First-principles data

Formula & Symmetry & Case & Functional & Result & experiment \\
\hline
HFeO$_{2}$ & P$\bar{1}$ & at 6 GPa & PBEsol & lattice constant a 4.748 Å; b-axis length 4.830 Å; unit cell dimension c 6.057 Å; calculated density 4.480 g/cm3; avg. NN distance r$_{NN}$ 1.546 Å & HFeO2 (orthorhombic) at ambient pressure: density 4.26 g/cm³ (298 K) \\
Al$_{2}$GaInN$_{4}$ & P3m1 & - & PBEsol & lattice constant a 3.223 Å; unit cell dimension c 10.57 Å; calculated density 5.144 g/cm3; avg. NN distance r$_{NN}$ 1.929 Å; minimum distance from N to its nearest neighbors 1.870 Å; maximum distance from N to its first-shell neighbors 2.181 Å & - \\
cesium thallium trichloride & Fm$\bar{3}$m & uniaxial [111] strain of -2% & r2SCAN & lattice constant a 11.16 Å; calculated density 4.239 g/cm3; avg. NN distance r$_{NN}$ 2.894 Å; minimum distance from Cl to its nearest neighbors 2.606 Å; maximum distance from Cl to its first-shell neighbors 2.606 Å; ⟨ε$_{⊥}$⟩ 0.852 % & - \\
PtPd$_{2}$Ni$_{3}$Si$_{3}$ & Amm2 & -1.6% equibiaxial strain in (010) & PBE & lattice constant a 3.452 Å; b-axis length 10.84 Å; unit cell dimension c 6.089 Å; calculated density 9.735 g/cm3; avg. NN distance r$_{NN}$ 2.361 Å; minimum distance from Si to its nearest neighbors 2.313 Å & - \\
Ru$_{3}$Pt & Imm2 & +1.5% equibiaxial strain in (001) & r2SCAN & lattice constant a 2.770 Å; b-axis length 8.799 Å; unit cell dimension c 4.676 Å; calculated density 14.52 g/cm3; avg. NN distance r$_{NN}$ 2.683 Å; minimum distance from Ru to its nearest neighbors 2.682 Å & - \\
L10 AuCu & - & +0.5% equibiaxial strain in (001) & PBEsol & lattice constant a 2.814 Å; unit cell dimension c 3.654 Å; calculated density 14.95 g/cm3; avg. NN distance r$_{NN}$ 2.702 Å; minimum distance from Au to its nearest neighbors 2.702 Å; maximum distance from Au to its first-shell neighbors 2.814 Å & unstrained AuCu (tetra-auricupride, P4/mmm): density 15.03 g/cm³; unstrained AuCu (P4/mmm): a = 2.8, c = 3.67 Å (diffraction) \\
Ba$_{3}$ZrNbSnO$_{9}$ & Amm2 & - & PBE & lattice constant a 4.179 Å; b-axis length 5.906 Å; unit cell dimension c 17.70 Å; calculated density 6.529 g/cm3; avg. NN distance r$_{NN}$ 2.240 Å & - \\
Cu$_{2}$AsCl & P3m1 & +1% equibiaxial strain in (0001) & PBEsol & lattice constant a 3.354 Å; unit cell dimension c 6.880 Å; calculated density 5.883 g/cm3; avg. NN distance r$_{NN}$ 2.354 Å; minimum distance from Cl to its nearest neighbors 2.245 Å; maximum distance from Cl to its first-shell neighbors 2.473 Å & - \\
CSi$_{5}$ & P3m1 & - & PBE & lattice constant a 3.617 Å; unit cell dimension c 9.032 Å; calculated density 2.474 g/cm3; avg. NN distance r$_{NN}$ 2.142 Å & - \\
La$_{3}$AgGeS$_{7}$ & P6$_{3}$ & -1% equibiaxial strain in (0001) & r2SCAN & lattice constant a 10.38 Å; unit cell dimension c 5.930 Å; calculated density 4.928 g/cm3; avg. NN distance r$_{NN}$ 2.464 Å; minimum distance from Ag to its nearest neighbors 2.442 Å; maximum distance from Ag to its first-shell neighbors 2.442 Å & unstrained La3AgGeS7 (hexagonal, P63): a = 10.36 Å, density 4.966 g/cm³ (X-ray density) \\
KScHf$_{2}$O$_{6}$ & Amm2 & at 7.5 GPa & PBE & lattice constant a 8.110 Å; b-axis length 5.622 Å; unit cell dimension c 5.842 Å; calculated density 6.696 g/cm3; avg. NN distance r$_{NN}$ 2.078 Å; minimum distance from K to its nearest neighbors 2.811 Å & - \\
TaVO5 & Pmm2 & - & r2SCAN & lattice constant a 3.719 Å; b-axis length 12.41 Å; unit cell dimension c 3.931 Å; calculated density 5.708 g/cm3; avg. NN distance r$_{NN}$ 1.799 Å; minimum distance from O to its nearest neighbors 1.600 Å & - \\
NiCr$_{3}$O$_{7}$ & R$\bar{3}$ & - & PBE+U & lattice constant a 7.732 Å; unit cell dimension c 14.68 Å & - \\
In$_{2}$GaAl$_{3}$N$_{6}$ & P31m & - & PBE & lattice constant a 5.690 Å; unit cell dimension c 5.359 Å; calculated density 5.132 g/cm3; avg. NN distance r$_{NN}$ 1.952 Å; minimum distance from N to its nearest neighbors 1.888 Å; maximum distance from N to its first-shell neighbors 2.193 Å & - \\
Gd$_{3}$RuAu$_{5}$ & R$\bar{3}$ & - & PBE+U & lattice constant a 8.532 Å; unit cell dimension c 18.56 Å & - \\
trimanganese tetroxide & Fdd2 & - & PBEsol & lattice constant a 8.134 Å; b-axis length 9.281 Å; unit cell dimension c 7.982 Å; calculated density 5.045 g/cm3; avg. NN distance r$_{NN}$ 1.909 Å & Mn3O4 (hausmannite, I41/amd): density 4.86 g/cm³ \\
HfVO$_{4}$ & P4/mmm & at 6 GPa & PBEsol & lattice constant a 3.428 Å; unit cell dimension c 4.821 Å; calculated density 8.599 g/cm3; avg. NN distance r$_{NN}$ 2.074 Å; minimum distance from O to its nearest neighbors 2.064 Å; maximum distance from O to its first-shell neighbors 2.522 Å & - \\
wurtzite aluminum antimonide & - & - & PBE & lattice constant a 4.395 Å; unit cell dimension c 7.232 Å; calculated density 4.084 g/cm3; avg. NN distance r$_{NN}$ 2.696 Å; minimum distance from Al to its nearest neighbors 2.696 Å; maximum distance from Al to its first-shell neighbors 2.706 Å & AlSb (cubic, F-43m): density 4.26 g/cm³ (298 K) \\
NbMoN$_{2}$ & P$\bar{3}$m1 & - & PBEsol & lattice constant a 2.869 Å; unit cell dimension c 5.715 Å; calculated density 8.841 g/cm3; avg. NN distance r$_{NN}$ 2.178 Å; minimum distance from Mo to its nearest neighbors 2.169 Å; maximum distance from Mo to its first-shell neighbors 2.169 Å & - \\
Sr$_{2}$TiPbO$_{6}$ & Amm2 & at 3 GPa & PBE & lattice constant a 8.057 Å; b-axis length 5.856 Å; unit cell dimension c 5.939 Å; calculated density 6.238 g/cm3; avg. NN distance r$_{NN}$ 2.072 Å; minimum distance from Sr to its nearest neighbors 2.586 Å & - \\
B2 ruthenium aluminide & Pm$\bar{3}$m & - & LDA & lattice constant a 2.958 Å; calculated density 8.216 g/cm3; avg. NN distance r$_{NN}$ 2.562 Å & a = 2.992 Å (diffraction), density 7.95 g/cm³ (B2) \\
In$_{2}$GaAlO$_{6}$ & P$\bar{6}$m2 & uniaxial [0001] strain of +0.8% & PBEsol & lattice constant a 3.285 Å; unit cell dimension c 12.08 Å; calculated density 6.211 g/cm3; avg. NN distance r$_{NN}$ 1.969 Å; minimum distance from Ga to its nearest neighbors 1.897 Å; maximum distance from Ga to its first-shell neighbors 1.985 Å & - \\
willemite-II silicon nitride & - & - & PBEsol & lattice constant a 6.457 Å; calculated density 3.461 g/cm3; avg. NN distance r$_{NN}$ 1.748 Å; minimum distance from N to its nearest neighbors 1.748 Å; maximum distance from N to its first-shell neighbors 1.748 Å & Si3N4 (β, hexagonal, P63/m): density 3.19 g/cm³ (theoretical density) \\
LiSrV$_{2}$O$_{6}$ & Cmmm & - & PBE+U & lattice constant a 7.557 Å; b-axis length 7.639 Å; unit cell dimension c 3.852 Å & - \\